Simulation summary

With r2SCAN+D3(BJ), we obtain for gold(III) chloride [P21/c, No. 14] ((001)-plane biaxial strain: +2.25%) a unit cell dimension a of 6.621 Å, a c of 6.239 Å, a ρ_calc of 4.763 g/cm3, an avg. NN distance r_NN of 2.283 Å, a minimum first-shell distance around Cl of 2.257 Å and a distance from chlorine to the furthest atom in its first coordination sphere of 2.356 Å. Experimentally, AuCl3 (P21/c) has a = 6.57, b = 11.04, c = 6.44 Å (X-ray cell quoted from Acta Cryst. 11, on the paper's own axes). Experimentally, unstrained AuCl3 (P21/c) has a density of 4.7 g/cm³.
With r2SCAN, we obtain for ζ-Fe2N-type CV2 (under 10 GPa) a unit cell dimension a of 4.457 Å, a unit-cell edge length b of 5.682 Å, a c of 4.947 Å, a ρ_calc of 6.037 g/cm3, an avg. NN distance r_NN of 1.983 Å and a minimum first-shell distance around V of 1.983 Å. Experimentally, CV2 (Pbcn) has a = 4.567, b = 5.744, c = 5.026 Å (diffraction, on the paper's own axes). Experimentally, CV2 (phase not stated) at ambient pressure has a density of 5.665 g/cm³ (X-ray).
With r2SCAN, we obtain for Ti8CdCu3 [C2/m, No. 12] a unit cell dimension a of 8.370 Å, a unit-cell edge length b of 8.351 Å, a c of 5.882 Å, a ρ_calc of 5.926 g/cm3, an avg. NN distance r_NN of 2.730 Å and a conventional unit-cell parameter β of 110.7 degrees.
Calculations on Rb2CuTlF6 [Fm-3m, No. 225] with r2SCAN yield a unit cell dimension a of 8.697 Å, a ρ_calc of 5.581 g/cm3 and an avg. NN distance r_NN of 2.256 Å.